zincblende gallium(III) arsenide [No. 216]; PBE+D3(BJ); mean atomic volume 22.9 Å^3/atom [expt.: volume = 22.59 Å³/atom (diffraction)]
MgHfO$_3$ (magnesium hafnate) [No. 161]; DFT (PBE); mean atomic volume 11.6 Å^3/atom